| formula | space group | case | method | remark | top zone-centre optical mode [cm-1] | experimental value |
|---|---|---|---|---|---|---|
| tetragonal Au2MgZn | P4/mmm | - | PBEsol | without LO-TO splitting | 254 | - |
| tetragonal Sc2S | P4/nmm | - | HSE03 | without LO-TO splitting | 350 | - |
| beta-silicon nitride | - | biaxial ε∥ = +1.5%, (0001) plane | r²SCAN | without LO-TO splitting | 1041 | unstrained Si3N4 (beta, P63/m): highest zone-centre phonon 1045 cm⁻¹ (ceramic, 300 K, micro-Raman) |
| cubic TaCo2Al | Fm-3m | -2.25% axial strain in the [110] direction | HSE06 | without LO-TO splitting | 340 | - |
| Ti2InC | P63/mmc | - | PET-OMat-S (machine-learned potential) | without LO-TO splitting | 632 | - |
| cubic ZrRuRhGa | F-43m | - | HSEsol | without LO-TO splitting | 231 | - |
| rhombohedral La2FeSn | R3m | - | r²SCAN | not the ground state; without LO-TO splitting | 195 | - |
| hexagonal NaTlS2 | P-6m2 | - | PBEsol | without LO-TO splitting | 391 | - |
| rhombohedral MgLa2HfO6 | R3 | - | r²SCAN | doubtful; without LO-TO splitting | 718 | - |
| cubic ScAgCd2 | Fm-3m | lattice fixed to that of ScAgZn2 | r²SCAN | without LO-TO splitting | 281 | - |
| cubic Hf4O | Pm-3m | - | r²SCAN | without LO-TO splitting | 442 | - |
| cubic Ti6IrBi | Pm-3 | biaxial ε∥ = +1%, (001) plane | HSE06 | without LO-TO splitting | 343 | - |
| tetragonal BaCdAsH | P4/nmm | - | PET-MAD-S 1.6 (machine-learned potential) | without LO-TO splitting | 796 | - |
| tetragonal MgCoNi2C | P4/mmm | - | PBEsol | without LO-TO splitting | 666 | - |
| trigonal PbSn2S3 | P-3m1 | - | r²SCAN | without LO-TO splitting | 235 | - |
| orthorhombic Pd5Tl | Cmmm | - | HSE06 | without LO-TO splitting | 189 | - |
| orthorhombic W2Cr3Si | Amm2 | - | PBEsol | without LO-TO splitting | 359 | - |
| tetragonal BaCaW2O8 | I-4m2 | lattice fixed to that of BaSrW2O8 | PET-OMAD-S (machine-learned potential) | without LO-TO splitting | 943 | - |
| K2TeS2 | Cmc21 | on the lattice of Rb2TeS2 | HSE06 | without LO-TO splitting | 355 | - |
| cubic Mg6NPSb2 | Fm-3m | - | PBEsol | without LO-TO splitting | 510 | - |
| Pd3Rh | Pm-3m | on the lattice of Pd3Ag | HSE06 | without LO-TO splitting | 197 | - |
| monoclinic CdSbP | C2 | - | r²SCAN | without LO-TO splitting | 419 | - |
| orthorhombic BaSrAu4 | Immm | - | MACE-MPA-0 (machine-learned potential) | without LO-TO splitting | 111 | - |
| TlHCl2 | R-3m | - | PBEsol | without LO-TO splitting | 857 | - |
| trigonal Ga5AlAs2Sb4 | P3m1 | - | PET-OMAD-S (machine-learned potential) | without LO-TO splitting | 324 | - |
| tetragonal Sr2MnO2Cl2 | I4/mmm | +1.6% uniaxial deformation along [001], cell otherwise fixed | r²SCAN | without LO-TO splitting | 491 | - |
| WZnAl2 | I-4m2 | -1% biaxial strain in the (001) plane | HSE06 | without LO-TO splitting | 376 | - |
| tetragonal BaAg2Sn2 | I4/mmm | biaxial ε∥ = -0.75%, (100) plane | HSE06 | without LO-TO splitting | 164 | - |
| MgTlO6I | P312 | at 8 GPa | r²SCAN | without LO-TO splitting | 750 | - |
| tetragonal CsAgMgTe2 | I-4m2 | +1.5% axial strain in the [100] direction | PBEsol+D3(BJ)-ATM | without LO-TO splitting | 260 | - |
| hexagonal Ti2RuPdGa2 | P-6m2 | at 12 GPa | MACE-MPA-0 (machine-learned potential) | without LO-TO splitting | 299 | - |
| orthorhombic MoWSi4 | Cmmm | lattice fixed to that of MoWGe4 | HSE06 | without LO-TO splitting | 386 | - |